Computed values

crystal & symmetry & functional & remark & result & experiment \\
\hline
triclinic AlScGa₄In₂S₁₂ & P1, triclinic & MACE-MPA-0 (machine-learned potential) & doubtful: it relaxed to a cell whose proportions differ from the given one's by over 8% & G_VRH 16.48 GPa; Hill-averaged Young's modulus 41.72 GPa; Poisson's ratio from the Hill-averaged bulk and shear moduli 0.266; longitudinal sound speed in the polycrystalline material 3.760 km s⁻¹; v_t (polycrystal) 2.123 km s⁻¹; θ_D from elastic constants 251.2 K & - \\
trigonal Te & P3₁21, trigonal & RPBE+D3 & - & G_VRH 16.51 GPa; Hill-averaged Young's modulus 39.77 GPa; elastic stiffness coefficient c11 33.76 GPa; elastic stiffness coefficient c12 6.73 GPa; elastic stiffness coefficient c13 19.22 GPa; elastic stiffness coefficient c33 63.95 GPa & shear modulus = 16.7 GPa (polycrystal, 298 K), Young's modulus = 41.2 GPa (A8), C11 = 32.7 GPa (trigonal, single crystal, constant electric field), C12 = 9 GPa (single crystal, 293 K, ultrasonic), C13 = 25 GPa (trigonal, single crystal), C33 = 72 GPa \\